1. AgSbBr4 [#166]: PBE+D3(BJ) volume 28 Å³/atom
2. MoRuN2 [P3m1], at 20 GPa: DFT-PBEsol volume 9 Å³/atom
3. HfCoNiSi2 [#119], +1.5% shear deformation between [100] and [001]: DFT-PBEsol mean distance to the nearest neighbour 2.348 Å, shortest distance from Hf to its first shell of neighbours 2.835 Å, longest distance from Hf to its first shell of neighbours 3.059 Å
4. Mo2Se3Te [P3m1], +2.4% uniaxial strain along [11-20]: DFT-PBEsol calculated smallest direct gap 1.021 eV; vs experimental value: Mo2Se3Te (alloy, P63/mmc): optical gap = 1.42 eV (1 layer, photoluminescence peak)
5. Co5Cu [#189]: DFT (LDA) density of states within about 0.2 eV of the Fermi level 0.816 states/eV per atom, spin polarisation near the Fermi level -59.16 %, largest spin moment on one atom 1.537 μB
6. La2PtAlSn2 [#44], +1.6% isotropic strain within the (001) plane: DFT-PBE lattice constant a 4.517 Å, lattice constant b 4.518 Å, lattice constant c 16.13 Å, density 7.437 g/cm³, mean distance to the nearest neighbour 2.898 Å, shortest distance from Sn to its first shell of neighbours 2.627 Å
7. Sc2Ti2O7 [#12]: DFT-PBEsol (remark: doubtful) hole mass (harmonic mean over directions) 1.326 m_e
8. NaCrO2 [#12], -1.5% isotropic strain within the (001) plane: PET-OMat-S (machine-learned potential) (remark: doubtful) volume 11 Å³/atom
9. TiAl [#164]: DFT-PBEsol volume 16 Å³/atom
10. MgZnO2 [#156]: DFT-PBEsol hole mass (harmonic mean over directions) 1.217 m_e
11. Sn2STe [#123]: MACE-MPA-0 (machine-learned potential) volume 29 Å³/atom
12. FeCo2Pd [P4/mmm], on the lattice of FeCo2Ni: DFT-PBEsol net magnetic moment 1.5 μB/atom
13. Fe2AlB2 [Cmmm], +1.6% biaxial strain in the (001) plane: MACE-MPA-0 (machine-learned potential) energy relative to the unstrained cell 5.447 meV/atom, mean in-plane stress, positive in tension 6.006 GPa
14. lonsdaleite-type Sn: revPBE volume 37 Å³/atom; vs experimental value: Sn (I41/amd): volume = 27.06 Å³/atom (298 K, diffraction)
15. CsCl-type ScRu, under 2 GPa: DFT-PBE density of states within about 0.2 eV of the Fermi level 0.933 states/eV per atom, mean Fermi velocity 5.094 10⁵ m/s
16. PbAl2HfO6 [#123]: DFT-r2SCAN calculated band gap 2.6 eV